{"compound": "CsHS", "space_group": "I4/m", "method": "AM05", "calculated bandgap energy [eV]": 3.57}
{"compound": "BiLi₉Sb₂", "space_group": "Immm", "system": "(001)-oriented surface, slab thickness = 20.8 Å", "method": "HSE06", "calculated bandgap energy [eV]": 1.16}
{"compound": "AgCuSn", "space_group": "F4̄3m", "system": "(110)-oriented surface, slab thickness = 4.3 Å", "method": "r2SCAN", "calculated bandgap energy [eV]": 0.00}
{"compound": "Cu₅IrZr₆", "space_group": "Cmmm", "method": "HISS", "calculated bandgap energy [eV]": 0.00}
{"compound": "BaSe₂Te", "space_group": "C2/c", "system": "(001)-oriented surface, slab thickness = 10.8 Å", "method": "HSE06", "calculated bandgap energy [eV]": 1.35}
{"compound": "Al₃V₅", "space_group": "I4̄m2", "system": "(100)-oriented surface, slab thickness = 3.7 Å", "method": "r2SCAN", "calculated bandgap energy [eV]": 0.00}
{"compound": "AgGaOS", "space_group": "P21/c", "method": "HSE06", "calculated bandgap energy [eV]": 1.88}
{"compound": "AlFe₂Si", "space_group": "P4/mmm", "method": "HSE06", "calculated bandgap energy [eV]": 0.00}
{"compound": "HgCd3S2Se2", "space_group": "Cm", "method": "HSE06", "calculated bandgap energy [eV]": 1.00}
{"compound": "SrPtAs", "space_group": "P-6m2", "system": "(11-20) surface, 8.5 Å film", "method": "r2SCAN", "calculated bandgap energy [eV]": 0.00, "experiment": "bulk SrPtAs (P63/mmc): band gap = 0 eV (a metal, no gap)"}
{"compound": "KLi2As", "space_group": "Pmmn", "system": "(100) surface, 8.9 Å film", "method": "HSE06", "calculated bandgap energy [eV]": 1.46}
{"compound": "C₂Cr₃N₂Ni₃", "space_group": "Cm", "method": "AM05", "calculated bandgap energy [eV]": 0.00}